Calculated properties

When AgGaS2 [R-3m] is calculated with optB88-vdW, the electron effective mass is 0.16 electron masses.
We ran Stillinger-Weber (force field) on ordered Cd0.75Zn0.25Te [R3m, rhombohedral] and found that its elastic constant C44 is 17.04 GPa, its Poisson's ratio (Hill average) is 0.309, its longitudinal speed of sound in a polycrystal is 3.520 km/s, its transverse speed of sound in a polycrystal is 1.850 km/s and its elastic Debye temperature is 193.2 K.
We ran PET-OMat-S (machine-learned potential) on Co3P2O8 [Cmce, orthorhombic] (remark: without LO-TO splitting) and found that its highest zone-center phonon is 1025 cm⁻¹.
When CrTaNbN3 [P3m1] is calculated with PBEsol, the volume is 10 Å³ per atom.
When SnMgB4 [P6/mmm, hexagonal] is calculated with HSE06, the calculated band gap is 0.0 eV.
When C10H6O6 [C2/c, monoclinic] is calculated with rVV10 (remark: doubtful: two programs disagree under rVV10), the volume is 10 Å³ per atom. Experimentally, C10H6O6 (C2/c) has a volume of 10.47 Å³/atom (296 K, diffraction).
When Cu3Ni2 [Immm, orthorhombic] (+1% (100) biaxial strain) is calculated with PBEsol, the volume is 11 Å³ per atom.
We ran HSE06 on CaBSbO5 [P3_121, trigonal] and found that its calculated band gap is 3.2 eV.
When TaPdCuIn [F-43m] is calculated with vdW-DF-cx, the lowest optical phonon at the zone centre (negative if imaginary) is 130.6 cm⁻¹.
We ran LDA on HgSbAs [P3m1, trigonal] and found that its elastic Debye temperature is 196.5 K.
When In3Sc4N7 [I4/mmm, tetragonal] is calculated with r²SCAN, the onset of strong absorption (10 per μm) is 2.963 eV, the reflectance at 589 nm is 27.98 %, the refractive index at 589 nm is 3.225, the extinction coefficient at 589 nm is 0.246, the refractive index at 193 nm is 2.352 and the extinction coefficient at 193 nm is 1.567.
We ran HSE06+D3 on C4H12Si [Pnma, orthorhombic] (external pressure of 8 GPa) and found that its calculated band gap is 7.9 eV.